Computed values

formula	space group	case	theory	remark	result	measured
Al3 In1 Mg3 O12 Sc2	Cm	+0.5% biaxial strain in the (001) plane	r2SCAN meta-GGA	-	average volume per atom 11.0 Å^3/atom	-
PbSnO₃ (lead metastannate)	Pm3̄m	on the lattice of PbTiO3	DFT (PBEsol)	-	average nearest-neighbor distance ⟨dNN⟩ 2.124 Å; mean bond length between the Sn site and its 6 nearest neighbours 1.962 Å	-
ordered K₀.₅Li₀.₅Te	P6₃/mmc	at 1 GPa	PET-OMAD-S (machine-learned potential)	without LO-TO splitting	ω_max(Γ) 206 cm-1	-
AgIn	Fd-3m	-	DFT (PBEsol)	-	DOS within ~0.2 eV of EF 0.386 states/eV per atom; mean Fermi speed 11.05 10⁵ m/s	-
EuSi₂ (europium disilicide)	I4₁/amd	-	DFT (PBE)	-	average volume per atom 20.6 Å^3/atom	EuSi2 (P6/mmm): volume = 21.24 Å³/atom (diffraction)
B2 Ce1 Ir3	P6/mmm	-	DFT (PBEsol)	-	theoretical electronic band gap 0.00 eV	B2 Ce1 Ir3 (phase not stated): band gap = 0 eV (a metal, no gap)
Ge3Si	P3m1	+1.5% biaxial strain in the (0001) plane	Tersoff (force field)	without LO-TO splitting	ω_max(Γ) 422 cm-1	-
N2 Nb1 Ti1	I4₁/amd	-	MACE-MPA-0 (machine-learned potential)	-	energy difference ΔE with respect to the Pmm2 phase -109.0 meV atom⁻¹	-
Li3LaBi2	P-3m1	-1% biaxial strain in the (0001) plane	PET-OMat-S (machine-learned potential)	-	E_strain 1.293 meV atom⁻¹; direction-averaged in-plane stress σip (positive for tension) -0.861 GPa	-
anatase titanium dioxide	-	-	DFT (PBEsol)	-	ρ_calc 3.896 g/cm^3; average nearest-neighbor distance ⟨dNN⟩ 1.930 Å; a-axis lattice constant 3.773 Å; lattice constant c 9.564 Å; mean bond length between the Ti site and its 6 nearest neighbours 1.948 Å	density = 3.8 g/cm³ (anatase), a = 3.872, c = 9.616 Å (diffraction)
rock-salt GeTe	Fm-3m	at 4 GPa	DFT-LDA	-	average volume per atom 23.5 Å^3/atom	GeTe (Fm-3m) at ambient pressure: volume = 27.16 Å³/atom (diffraction)
F1 H2 La1	P6/mmm	-3% uniaxial strain along [11-20], other dimensions held	r2SCAN meta-GGA	without LO-TO splitting	ω_max(Γ) 1210 cm-1	-
ZnSiO₃ (zinc metasilicate)	R3c	-	rigid-ion Morse (force field)	-	shear modulus (VRH average) 74.81 GPa; aggregate Young's modulus Y (VRH) 198.3 GPa; C11 406.2 GPa; C12 166.6 GPa; C13 73.13 GPa; C33 308.9 GPa	-
Ga2 S2 Te1	I4₁md	+3.6% biaxial strain in the (001) plane, other dimensions held	r2SCAN+D3(BJ)	-	hole effective mass (harmonic mean over directions) 1.909 m_0; E_strain 14.95 meV atom⁻¹; direction-averaged in-plane stress σip (positive for tension) 2.616 GPa	-
B2 Co1 Ni1	P2₁/m	-0.5% uniaxial strain along [100]	DFT (PBEsol)	-	average volume per atom 7.7 Å^3/atom	-
Co1 Cu1	I4₁/amd	-	DFT (PBE)	-	heat of formation 0.15 eV per atom	-
ordered Sn₀.₁₂₅Ge₀.₁₂₅Si₀.₇₅	P3m1	-	GFN1-xTB (tight binding)	-	average volume per atom 23.3 Å^3/atom	-
CoFe	R-3m	-1.5% uniaxial strain along [0001]	DFT (PBEsol)	-	avg. transverse strain εT 0.558 %	-
Bi1 La1 O1 S2	-	nanosheet, +1% biaxial strain in its plane	PET-MAD-S 1.6+D3(BJ) (machine-learned potential)	-	E_strain 2.114 meV atom⁻¹; mean in-plane stress (σxx + σyy)/2 (negative in compression) 2.038 N/m	-
NbAs (niobium arsenide)	I4₁md	-1% biaxial strain in the (110) plane	DFT (PBEsol)	-	a-axis lattice constant 3.430 Å; lattice constant c 11.48 Å; ρ_calc 8.256 g/cm^3; average nearest-neighbor distance ⟨dNN⟩ 2.581 Å; minimum first-shell coordination distance d_min of Nb 2.581 Å; longest center-to-vertex distance in the Nb coordination polyhedron 2.613 Å	unstrained NbAs (I41md): a = 3.453, c = 11.672 Å; unstrained NbAs (tetragonal, I41md): density = 7.93 g/cm³
AsSI (arsenic sulfoiodide)	Pnma	+2% biaxial strain in the (001) plane	GLLB-SC	-	theoretical electronic band gap 2.30 eV	-
Cu8 O3 S1	P4̄2m	-	MACE-MPA-0+D3(BJ) (machine-learned potential)	doubtful: it relaxed to a cell whose proportions differ from the given one's by over 8%	lowest zone-centre optic mode frequency (negative when imaginary) 18.48 cm-1	-
O6 Sn3 Ti1	P4/mmm	-	RPBE	doubtful	electron effective mass m* 0.74 m_0	-
ordered In₀.₅Al₀.₅P	P4̄m2	-1% uniaxial strain along [110]	MS2	-	E_strain 0.538 meV atom⁻¹; longitudinal stress in uniaxial tension (+) or compression (−) -0.708 GPa	-